Calculated properties

HSE06@PBE run on cristobalite-type BPO₄ (space group I4̄, no. 82), +0.5% uniaxial strain along [100] finished: theoretical smallest direct gap = 9.754 eV
HSE06@PBE run on ZnGe₂O₅ (space group P1̄, no. 2) finished: theoretical smallest direct gap = 4.098 eV
PBE+SOC run on MoS₂, atomically thin sheet, on the lattice of TaS2 finished: theoretical smallest direct gap = 1.220 eV
HSE06@PBE run on SnSrS₃ (space group R3m, no. 160), at 6 GPa finished: theoretical smallest direct gap = 1.348 eV
HSEsol run on zinc-blende GaN (space group F-43m) finished: theoretical smallest direct gap = 2.753 eV; vs lab value: band gap = 3.23 eV (β, 300 K, direct)
PBE run on GaAsP₂Se₆ (space group P2₁, no. 4) finished: theoretical smallest direct gap = 0.478 eV
PBE0 run on Cd2Sn4S3Se3 (space group P2/m) finished: theoretical smallest direct gap = 1.016 eV
GW (G₀W₀@PBE) run on monoclinic HfO₂ (space group P2₁/c, no. 14), -0.5% biaxial strain in the (100) plane finished: theoretical smallest direct gap = 5.579 eV; vs lab value: unstrained HfO2 (monoclinic, P21/c): smallest direct gap = 5.61 eV (powder, 300 K, diffuse reflectance)
HSE06@PBE run on alpha-Si₃N₄ (space group P31c, no. 159), +0.8% biaxial strain in the (11-20) plane finished: theoretical smallest direct gap = 6.182 eV; vs lab value: unstrained Si3N4 (P31c): optical gap = 5.6 eV (powder, diffuse reflectance edge)
TPSS run on AlSc₄YN₆ (space group Pm, no. 6), +3.6% shear strain between [001] and [010] finished: theoretical smallest direct gap = 0.203 eV
LDA run on ZnIn2O4 (space group Pnma) finished: theoretical smallest direct gap = 0.729 eV
HSE06@PBE run on Cd₄SSe₂Te (space group Pm, no. 6), -0.75% uniaxial strain along [010] finished: theoretical smallest direct gap = 0.919 eV
r2SCAN run on ordered Cd₀.₅Zn₀.₅Te (space group R3m, no. 160) finished: theoretical smallest direct gap = 1.216 eV
GW (G₀W₀@PBE) run on ZnSr₂N₂ (space group I4/mmm, no. 139), +2% biaxial strain in the (100) plane finished: theoretical smallest direct gap = 1.420 eV
PBEsol run on GeTe, atomically thin sheet finished: theoretical smallest direct gap = 0.777 eV
PBE run on W₂ZnCdO₈ (space group P2, no. 3), +1.6% uniaxial strain along [001], other dimensions held finished: theoretical smallest direct gap = 2.955 eV
PBE run on CaMgAsI (space group Pmm2) finished: theoretical smallest direct gap = 1.357 eV
HSE06 run on wurtzite Si₀.₅Ge₀.₅ (space group P6₃mc, no. 186), -0.75% uniaxial strain along [1-100] finished: theoretical smallest direct gap = 1.151 eV
r2SCAN run on SnPb₄S₂Te₃ (space group C2/m, no. 12), +1% biaxial strain in the (001) plane, other dimensions held finished: theoretical smallest direct gap = 0.349 eV
HSE06 run on Al6P2As3Sb (space group Cm), +1.6% uniaxial strain along [001] finished: theoretical smallest direct gap = 2.091 eV
GW (G₀W₀@PBE) run on cubic perovskite LaAlO₃ finished: theoretical smallest direct gap = 4.955 eV; vs lab value: LaAlO3 (perovskite, R-3c): band gap = 5.6 eV
PW91 run on YLaO₃ (space group C2/m, no. 12), -1% biaxial strain in the (001) plane finished: theoretical smallest direct gap = 4.136 eV
PBE run on Sc2InN3 (space group P-3m1) finished: theoretical smallest direct gap = 2.108 eV
PBE0@PBE run on wurtzite SiC, +1.5% biaxial strain in the (0001) plane finished: theoretical smallest direct gap = 5.521 eV; vs lab value: unstrained SiC (3C, F-43m): smallest direct gap = 5.8 eV (X5v-X1c critical point transition, assigned with band calculation, reflectivity)
GLLB-SC run on tetragonal TiBaO₃, +2% uniaxial strain along [100], other dimensions held finished: theoretical smallest direct gap = 4.116 eV; vs lab value: unstrained TiBaO3 (tetragonal, P4mm): smallest direct gap = 3.13 eV (single crystal, 298 K, from k^2 extrapolation, optical absorption edge)
HSE03 run on ordered MoS₀.₇₅Se₁.₂₅ (space group P3m1, no. 156) finished: theoretical smallest direct gap = 1.441 eV
RPBE run on tetragonal GeO₂, -3% biaxial strain in the (001) plane finished: theoretical smallest direct gap = 0.733 eV; vs lab value: unstrained GeO2 (rutile, P42/mnm): band gap = 4.68 eV
r2SCAN run on RuZrN₂ (space group R3̄m, no. 166), +2.4% shear strain between [0001] and [1-100] finished: theoretical smallest direct gap = 0.902 eV
PBE run on GaInO₃ (space group Cm, no. 8), +1.5% biaxial strain in the (100) plane finished: theoretical smallest direct gap = 1.019 eV; vs lab value: unstrained GaInO3 (β-Ga2O3 type, C2/m): band gap = 3.3 eV (approximate)
HSE06@PBE run on Ca₂PH (space group P6̄m2, no. 187), at 6 GPa finished: theoretical smallest direct gap = 2.669 eV
HSE06@PBE run on Al₂GaInSb₄ (space group Cm, no. 8), +0.5% uniaxial strain along [001] finished: theoretical smallest direct gap = 1.067 eV
r2SCAN0 run on wurtzite AlN (space group P63mc), on the lattice of GaN finished: theoretical smallest direct gap = 5.635 eV; vs lab value: unstrained AlN (wurtzite, P63mc): band gap = 6.2 eV (298 K)